Mn$_{11}$Na$_4$O$_{24}$ (space group P1); r2SCAN+U; calculated energy gap 1.2 eV
SrZn7Ge8As16 (space group P-4); HSE06; calculated energy gap 0.7 eV
Si$_6$C$_6$H$_7$ (space group Cc); DD-r2SCANH; calculated energy gap 4.5 eV
NaCl-type BrLi; HSE06; calculated energy gap 6.3 eV; vs measured: optical gap 7.2 eV (lowest absorption peak)
BaLiMg$_2$MnO$_{12}$P$_2$ (space group P$\bar{3}$); HSE06; calculated energy gap 2.1 eV
Sr5Ta4O15 (space group P-3c1); r²SCAN; calculated energy gap 3.9 eV; vs measured: Sr5Ta4O15 (P-3m1): band gap 4.75 eV (powder)
Ag$_{32}$N$_{16}$O$_{16}$S$_7$Se (space group P1); r2SCANh; calculated energy gap 1.7 eV
cinnabar HgTe; HSE06; calculated energy gap 0.9 eV; vs measured: HgTe (zincblende, F-43m): band gap 0.0 eV (298 K, zero-gap, direct)
HoVO4 (space group I41/a); HSE06 (remark: 4f levels left out); calculated energy gap 4.5 eV; vs measured: HoVO4 (I41/amd): band gap 3.79 eV (optical absorption)
galena (PbS) (space group Fm-3m); rev-vdW-DF2; calculated energy gap 0.4 eV; vs measured: band gap 0.4 eV (galena)
double perovskite Ba$_2$InNbO$_6$; evGW0; calculated energy gap 5.8 eV
BGeNb (space group Cmcm); r²SCAN; calculated energy gap 0.0 eV
InNa$_2$O$_{12}$P$_3$Ti (space group Cc); r2SCAN+rVV10; calculated energy gap 2.9 eV
CdCuLiSe$_4$Si (space group P2$_1$/c); HSE06; calculated energy gap 2.4 eV
L12 FePd3 (space group Pm-3m); r²SCAN; calculated energy gap 0.0 eV; vs measured: band gap 0 eV (a metal, no gap)
BeCs$_2$Te$_4$Zn$_2$ (space group Ibam); HSE06; calculated energy gap 2.8 eV